DFT (PBEsol) gives Ni7AuIn4 (space group P-6m2) (at 8 GPa) a density of states within about 0.4 eV of the Fermi level of 0.638 states/eV per atom.
DFT (PBEsol) gives AgMgBO3 (space group P63/mmc) a mean electron effective mass of 0.33 m_e.
MACE-MPA-0 (machine-learned potential) predicts that orthorhombic TiW₇ intermetallic (space group Cmmm) has a formation energy of -0.02 eV/atom.
PET-MAD-S 1.6+D3(BJ) (machine-learned potential) gives an isolated sheet of zirconium tin sulfide (ZrSn₂S₆) (both in-plane lattice constants changed by -0.5%) an energy relative to the unstrained cell of 0.555 meV/atom and a mean in-plane stress, positive in tension of -0.461 N/m.
DFT (PBEsol) gives tetragonal ordered Hf₀.₅Ti₀.₅Se₂ (space group P4̄m2) (under 6 GPa) a volume of 20.5 Å³/atom.
PET-MAD-S 1.6 (machine-learned potential) gives monoclinic In₃GaTe₂Se₂ (space group C2) a volume of 30.5 Å³/atom.
LDA (VWN) predicts that hexagonal hafnium gold germanide (HfAuGe) (space group P6̄2m) (under 2 GPa) has a density of states within about 0.2 eV of the Fermi level of 0.597 states/eV per atom.
DFT (PBE) predicts that pyrite PtP₂ has a calculated smallest direct gap of 1.603 eV.
In experiments on unstrained CdTe (F-43m), the highest zone-centre phonon is 141 cm⁻¹ (Raman scattering). DFT-LDA predicts that zinc blende CdTe (space group F4̄3m) (sheared by +4.5% between the [110] and [001] axes) (remark: without LO-TO splitting) has a highest zone-center phonon frequency of 152 cm-1.
DFT (PBEsol) gives KBC7 (space group Amm2) a density of 1.896 g/cm³, a mean distance to the nearest neighbour of 1.615 Å, a lattice constant a of 5.304 Å, a lattice constant b of 5.052 Å, a lattice constant c of 8.756 Å and a mean distance from the K site to its 12 nearest neighbours of 3.034 Å.
PBE0 predicts that orthorhombic SiSe₂ (space group Ibam) (in the SiS₂ lattice) has a calculated smallest direct gap of 3.231 eV.
r2SCAN meta-GGA gives trigonal ordered Cd₀.₅Zn₀.₅O (space group P3m1) a formation energy of -1.35 eV/atom.
DFT-LDA predicts that In3I2Br (space group P-6m2) has a mean electron effective mass of 0.34 m_e.
PBE+D3(BJ) gives trigonal titanium sulfide (TiS₂) (space group P3̄m1) (+3% biaxial strain in (0001), no Poisson relaxation) an energy relative to the unstrained cell of 15.69 meV/atom and a mean in-plane stress, positive in tension of 4.747 GPa.
PET-MAD-S 1.6 (machine-learned potential) gives tetragonal Pt₂CuAl intermetallic (space group I4̄m2) a lowest optical phonon at the zone centre (negative if imaginary) of 103.6 cm⁻¹.
PBE0 gives Cu2Sc2S3Se (space group C2) (-3% uniaxial strain along [100], other dimensions held) a calculated smallest direct gap of 3.019 eV.